DFT results

Ti3CaO7 [C2/c] / r²SCANh / volume: 11.0 Å^3/atom
forsterite (Mg2SiO4) [Pnma] / r²SCAN+rVV10 / volume: 10.2 Å^3/atom; vs experiment: volume = 10.34 Å³/atom (diffraction)
Pd4TeSe3 [R3m] / rev-vdW-DF2 / volume: 20.9 Å^3/atom
RhVTa2 [Fm-3m] / revTPSS / volume: 15.3 Å^3/atom
SmNiB4 [I4/mmm] / r²SCAN / volume: 10.3 Å^3/atom
InBa2Sb3Te [Cm] / r²SCAN / volume: 36.4 Å^3/atom
Pb2ZrTiO6 [Amm2] / r²SCAN / volume: 13.8 Å^3/atom
BeB2O4 [I-42d] / r²SCAN / volume: 6.5 Å^3/atom
Al10ZnO16 [R3m] / r²SCAN / volume: 9.3 Å^3/atom
Ga9Rh2 [I4/m] / r²SCAN / volume: 17.3 Å^3/atom; vs experiment: Ga9Rh2 (Pc): volume = 16.40 Å³/atom (diffraction)
Pb3SbTe2 [P-3m1] / r²SCAN+rVV10 / volume: 33.1 Å^3/atom
CrScMgS4 [Imma] / r²SCAN / volume: 20.2 Å^3/atom